Calculated properties

formula, symmetry, case, method, remark, result, experiment
SnO₂, I-4, -, r2SCAN, -, mean electronic relative permittivity 2.591; long-wavelength refractive index (mean over directions) 1.610; birefringence (extraordinary less ordinary index) -0.001, "SnO2 (cassiterite, P42/mnm): size of the birefringence 0.0973 (at 578 nm, 289 K); SnO2 (rutile, P42/mnm): electronic permittivity 3.92 (low temperature), refractive index 2.006"
LaMg3, P63/mmc, -, PET-MAD-S 1.6 (machine-learned potential), -, energy of formation -0.12 eV per atom, "LaMg3 (DO3, Fm-3m): formation enthalpy -51.7 kJ/mol"
zinc-blende GaAs, -, -, r2SCAN, -, bulk modulus 73 GPa, "bulk modulus 74.8 GPa (single crystal, 300 K, from single-crystal elastic constants)"
GaZnMg₄, I422, -, PET-OMat-S (machine-learned potential), without LO-TO splitting, top optical phonon 240 cm⁻¹, -
InAu₃Zr₄, P4/mmm, -, SevenNet-0 (machine-learned potential), -, volume 20.7 Å³ per atom, -
Ti₃HfCN₃, Pm-3m, -, HSE06, -, lowest optical phonon at the zone centre (negative if imaginary) 206.9 cm⁻¹, -
CuRhYSi₂, I-4m2, -, r²SCAN-L, -, density of states within about 0.2 eV of the Fermi level 0.585 states/eV per atom, -
SnCu₂S₃, Imm2, at 3 GPa, PET-OMAD-S (machine-learned potential), -, volume 18.8 Å³ per atom, "SnCu2S3 (Cc) at ambient pressure: volume 20.06 Å³/atom (293 K, diffraction)"
PbKF₃, Pmmn, -, r2SCAN, -, energy of formation -2.66 eV per atom, -
Co₃La₂Ge, R-3m, on the lattice of La2Rh3Ge, r2SCAN, without LO-TO splitting, top optical phonon 168 cm⁻¹, -
CuIrZr₄, Cmmm, -, HSE06, -, density of states within about 0.2 eV of the Fermi level 0.425 states/eV per atom; shear modulus (Hill average) 62.11 GPa; Young's modulus (Hill average) 162.2 GPa; Poisson's ratio (Hill average) 0.306; longitudinal speed of sound in a polycrystal 4.987 km/s; transverse speed of sound in a polycrystal 2.638 km/s, -
Rb₂CsP, Fm-3m, -, PET-OMat-S (machine-learned potential), -, volume 39.2 Å³ per atom, -
MgBaTe₂, Cmcm, -, PBEsol+D3, -, volume 34.8 Å³ per atom, -
Al₂Si₂O₇, C2/m, -, SevenNet-l3i5 (machine-learned potential), -, shear modulus (Hill average) 66.53 GPa; Young's modulus (Hill average) 178.3 GPa; highest zone-centre vibration of the computed cell 1225 cm⁻¹; Poisson's ratio (Hill average) 0.340; longitudinal speed of sound in a polycrystal 9.068 km/s; transverse speed of sound in a polycrystal 4.464 km/s, -
MoNb, Imma, -, RPA@r²SCAN, -, energy of formation -0.11 eV per atom, -
Al₂SeSCl₂, P-1, -, r²SCAN+D3(BJ), -, volume 25.0 Å³ per atom, -